DFT results

crystal & symmetry & case & functional & volume [Å³ per atom] & experiment \\
\hline
tetragonal MgGeTe$_2$ & P4/mmm & - & r²SCAN+rVV10 & 26.2 & - \\
monoclinic Ge$_7$Si & Cm & - & Tersoff (force field) & 22.3 & - \\
hexagonal niobium molybdenum carbide (NbMoC$_2$) & P$\bar{6}$m2 & - & r2SCAN meta-GGA & 10.9 & - \\
trigonal titanium cobalt silicide (TiCo$_2$Si$_6$) & P$\bar{3}$m1 & under biaxial strain of -2% in the (11$\bar{2}$0) plane & DFT (PBEsol) & 13.5 & - \\
tetragonal intermetallic Fe$_4$CoTl$_5$ & P4/mmm & - & SevenNet-l3i5 (machine-learned potential) & 17.4 & - \\
trigonal intermetallic Ta$_3$Pt$_3$Cu$_4$ & P3m1 & - & DFT (PBEsol) & 14.7 & - \\
rhombohedral calcium bismuth oxide (Ca$_3$BiO$_6$) & R$\bar{3}$ & - & BLYP & 16.0 & - \\
PbFCl-type CaFCl & - & under biaxial strain of +1.2% in the (001) plane & DFT (PBEsol) & 16.8 & unstrained CaFCl (P4/nmm): volume 17.23 Å³/atom (diffraction) \\